Simulation summary

We ran DD-r2SCANH with spin-orbit coupling on CsTlO$_{4}$C (P$\bar{6}$, hexagonal) and found that its bandgap difference (lowest direct − fundamental, DD-r2SCANH) is 0.94 eV. We ran GGA-PBEsol on Pd$_{2}$CaSi$_{2}$ (I4/mmm, tetragonal) and found that its thermal pressure coefficient at 300 K (PBEsol) is 4.18 MPa/K. When NbBiO$_{4}$ (C2/c, monoclinic) is calculated with HSE06, the calculated smallest direct gap is 3.75 eV. In the lab, NbBiO4 (P-1) shows a band gap of 3.36 eV (powder, diffuse reflectance). We ran r2SCAN+U on α-FeNaO$_{2}$ and found that its V/N is 11 A^3/atom. When FeNaO2 (Pna21) is measured, the volume is 13.60 Å³/atom (diffraction).